PrPt (Pnma); revTPSS; unit-cell edge length a 7.304 Å; b-axis length 4.589 Å; cell length c 5.713 Å
NdPO4 (P21/c); revPBE; unit-cell edge length a 6.490 Å; b-axis length 7.112 Å; cell length c 8.273 Å; lattice parameter β 125.41 deg [expt.: b = 6.956 Å (powder X-ray diffraction, on the paper's own axes)]
bcc Mo; rev-vdW-DF2; unit-cell edge length a 3.148 Å [expt.: a = 3.146 Å (X-ray powder camera)]
KB₃O₅ (P2₁/c); RPBE; unit-cell edge length a 9.846 Å; b-axis length 6.798 Å; cell length c 21.602 Å; lattice parameter β 93.74 deg
rhombohedral Bi₂Se₃ (R3̄m); revPBE (remark: it relaxed far from the starting structure); unit-cell edge length a 4.220 Å; cell length c 38.822 Å [expt.: a = 4.14, c = 28.701 Å (rhombohedral, 300 K, hexagonal setting, powder XRD)]
CaC2-type LuC2 (I4/mmm); B3LYP; unit-cell edge length a 3.631 Å; cell length c 6.055 Å [expt.: a = 3.563, c = 5.964 Å (CaC2 type, 297 K, neutron diffraction)]
zinc-blende HgSe (F4̄3m); B3LYP; unit-cell edge length a 6.304 Å [expt.: a = 6.086 Å (zincblende, 300 K)]
alpha-Bi₂Te₃; optB86b-vdW; unit-cell edge length a 4.413 Å; cell length c 31.162 Å [expt.: a = 4.38, c = 30.6 Å (tellurobismuthite, natural mineral, trace Se, X-ray powder diffraction)]
K2S (Fm-3m); vdW-DF2; unit-cell edge length a 7.495 Å [expt.: a = 7.39 Å (fluorite, X-ray diffraction)]
SrB₄O₇ (Pmn2₁); optB88-vdW; unit-cell edge length a 10.755 Å; b-axis length 4.447 Å; cell length c 4.259 Å [expt.: a = 10.706, b = 4.431, c = 4.237 Å (diffraction, on the paper's own axes)]
naquite (FeSi); DFT-PBE; unit-cell edge length a 4.448 Å [expt.: a = 4.484 Å (cubic B20, 300 K, powder x-ray diffraction)]
ZrGeO4 (I41/a); rev-vdW-DF2; unit-cell edge length a 4.892 Å; cell length c 10.615 Å [expt.: a = 4.87, c = 10.57 Å (scheelite type)]
1T-VCl₂; revTPSS (remark: it relaxed far from the starting structure); unit-cell edge length a 3.504 Å; cell length c 7.734 Å [expt.: a = 3.6 Å]
K2SiO3 (P21/c); DFT-r2SCAN; unit-cell edge length a 6.264 Å; b-axis length 12.772 Å; cell length c 15.737 Å; lattice parameter β 107.32 deg
ZnBr₂ (I4₁/acd); revTPSS (remark: it relaxed far from the starting structure); unit-cell edge length a 13.048 Å; cell length c 21.249 Å [expt.: a = 11.434, c = 21.8 Å]
anglesite (PbSO₄) (Pnma); rev-vdW-DF2; unit-cell edge length a 8.464 Å; b-axis length 5.426 Å; cell length c 6.988 Å [expt.: a = 8.48 Å (synchrotron powder XRD, on the paper's own axes)]
YLF (LiYF₄); DFT-PBE; unit-cell edge length a 5.232 Å; cell length c 10.822 Å [expt.: a = 5.175, c = 10.74 Å (scheelite type)]
AlB2-type TaB₂; revPBE+D3; unit-cell edge length a 3.066 Å; cell length c 3.273 Å [expt.: a = 3.06, c = 3.26 Å (powder)]
FeSi-type PdGa; DFT-PBE; unit-cell edge length a 4.962 Å [expt.: a = 4.89 Å (powder X-ray diffraction)]
ZrSiS (P4/nmm); SCAN; unit-cell edge length a 3.548 Å; cell length c 8.131 Å [expt.: a = 3.544 Å (tetragonal)]
SrB6 (Pm-3m); r2SCAN0; unit-cell edge length a 4.179 Å [expt.: a = 4.19 Å (cubic hexaboride)]
orthorhombic PrScO₃; RPBE; unit-cell edge length a 5.896 Å; b-axis length 8.195 Å; cell length c 5.687 Å [expt.: a = 5.78, b = 8.024, c = 5.607 Å (orthorhombic perovskite, Pnma setting, powder X-ray diffraction, on the paper's own axes)]
Zn2SiO4 (R-3); optB88-vdW; unit-cell edge length a 14.048 Å; cell length c 9.372 Å [expt.: a = 13.92, c = 9.33 Å (R-3)]
c-BN; vdW-DF2; unit-cell edge length a 3.658 Å [expt.: a = 3.615 Å (cubic (fcc))]
rock-salt TiN (Fm-3m); r2SCAN-L; unit-cell edge length a 4.236 Å [expt.: a = 4.25 Å (rock-salt, annealed at 1700 C)]
hcp Zr; SCAN; unit-cell edge length a 3.239 Å; cell length c 5.165 Å [expt.: a = 3.23 Å (hexagonal)]
KSi₂P₃ (C2/c); MS2; unit-cell edge length a 10.155 Å; b-axis length 10.154 Å; cell length c 21.123 Å; lattice parameter β 96.90 deg
AsSeI (P2₁/c); optB86b-vdW (remark: it relaxed far from the starting structure); unit-cell edge length a 8.777 Å; b-axis length 3.917 Å; cell length c 13.163 Å; lattice parameter β 130.05 deg
high-temperature Ru₂Ge₃; DFT-r2SCAN; unit-cell edge length a 5.748 Å; cell length c 9.303 Å [expt.: a = 5.67, c = 9.184 Å (diffraction)]
rock-salt KBr; BLYP; unit-cell edge length a 6.816 Å [expt.: a = 6.6 Å (NaCl type, 298 K)]
BaSn₂S₅ (Pccn); revPBE; unit-cell edge length a 6.795 Å; b-axis length 10.953 Å; cell length c 12.096 Å [expt.: a = 6.674, b = 10.607, c = 11.394 Å (293 K, diffraction, on the paper's own axes)]
K₂EuGeSe₅ (P2₁/c); DFT-PBE (remark: it relaxed far from the starting structure); unit-cell edge length a 11.939 Å; b-axis length 10.117 Å; cell length c 8.958 Å; lattice parameter β 89.90 deg